DFT results

Compound  Symmetry  Theory  Remark  Result  measured
rock-salt scandium(III) nitride  No. 225  DFT-PBE  -  Poisson's ratio (Voigt–Reuss–Hill average) 0.192; isotropic aggregate V_P 9.763 km/s; shear sound speed (polycrystalline) 6.031 km/s; elastic-constant Debye temperature T_D 877.4 K  Debye temperature = 721 K
B1 hafnium(IV) carbide  -  DFT (r2SCAN)  -  Poisson's ratio (Voigt–Reuss–Hill average) 0.187; isotropic aggregate V_P 6.316 km/s; shear sound speed (polycrystalline) 3.920 km/s; elastic-constant Debye temperature T_D 554.5 K  Poisson's ratio = 0.18 (298 K), Debye temperature = 549 K (NaCl type, calorimetric)
cubic LaY₃Se₄  No. 221  DFT (LDA)  -  Poisson's ratio (Voigt–Reuss–Hill average) 0.329  -
osbornite (titanium(III) nitride)  -  r2SCAN+rVV10  -  Poisson's ratio (Voigt–Reuss–Hill average) 0.236; isotropic aggregate V_P 10.14 km/s; shear sound speed (polycrystalline) 5.960 km/s; elastic-constant Debye temperature T_D 931.0 K  Poisson's ratio = 0.22, longitudinal speed of sound = 9.4 km/s (Brillouin scattering), transverse speed of sound = 5.72 km/s (Brillouin scattering), Debye temperature = 636 K (rock-salt (B1))
cubic muriate of potash  No. 221  DFT (LDA)  -  Poisson's ratio (Voigt–Reuss–Hill average) 0.267; isotropic aggregate V_P 4.469 km/s; shear sound speed (polycrystalline) 2.518 km/s; elastic-constant Debye temperature T_D 289.8 K  KCl (Fm-3m): Poisson's ratio = 0.277 (isotropic average of measured elastic constants); KCl (phase not stated): Debye temperature = 236 K (4 K, calorimetric, from heat capacity at T via T^3 law); KCl (sylvite, Fm-3m): longitudinal speed of sound = 4.11 km/s (polycrystal, pore-free evaporite rock, mean value), transverse speed of sound = 2.18 km/s (isotropic polycrystal average)
rock-salt hafnium(III) nitride  -  DFT (LDA)  -  Poisson's ratio (Voigt–Reuss–Hill average) 0.255; isotropic aggregate V_P 6.202 km/s; shear sound speed (polycrystalline) 3.557 km/s; elastic-constant Debye temperature T_D 527.1 K  Poisson's ratio = 0.28 (sound velocity), Debye temperature = 421 K (B1, calorimetric, computed per mole of metal atoms, not per mole of all atoms, low-temperature specific heat)
Fe  Fm-3m  DFT-PBE  doubtful  Poisson's ratio (Voigt–Reuss–Hill average) 0.249; isotropic aggregate V_P 7.565 km/s; shear sound speed (polycrystalline) 4.370 km/s; elastic-constant Debye temperature T_D 662.9 K  Fe (Im-3m): longitudinal speed of sound = 5900 m/s (typical value), transverse speed of sound = 3.26 km/s; Fe (α): Poisson's ratio = 0.29 (298 K, isotropic solid); Fe (α, Im-3m): Debye temperature = 467 K (bulk)
cubic Mg₃Pr  No. 225  DFT-PBE  not the ground state  Poisson's ratio (Voigt–Reuss–Hill average) 0.218; isotropic aggregate V_P 4.664 km/s; shear sound speed (polycrystalline) 2.802 km/s; elastic-constant Debye temperature T_D 313.9 K  -
A15 Nb₃Bi  -  DFT-PBE  -  Poisson's ratio (Voigt–Reuss–Hill average) 0.318; isotropic aggregate V_P 4.849 km/s; shear sound speed (polycrystalline) 2.506 km/s; elastic-constant Debye temperature T_D 311.0 K  -
L12 CuNi₃  -  DFT-PBEsol  -  Poisson's ratio (Voigt–Reuss–Hill average) 0.313; isotropic aggregate V_P 5.981 km/s; shear sound speed (polycrystalline) 3.119 km/s; elastic-constant Debye temperature T_D 473.4 K  -
cubic elemental barium  No. 229  DFT-PBEsol  -  Poisson's ratio (Voigt–Reuss–Hill average) 0.227  Poisson's ratio = 0.28 (bcc, polycrystal, derived from measured elastic moduli)
diamond-cubic germanium  No. 227  DFT-PBE  -  Poisson's ratio (Voigt–Reuss–Hill average) 0.201; isotropic aggregate V_P 4.860 km/s; shear sound speed (polycrystalline) 2.974 km/s; elastic-constant Debye temperature T_D 338.6 K  Poisson's ratio = 0.278 (close to -s12/s11, cube-axis value), longitudinal speed of sound = 5.32 km/s, transverse speed of sound = 3.1 km/s (293 K), Debye temperature = 374 K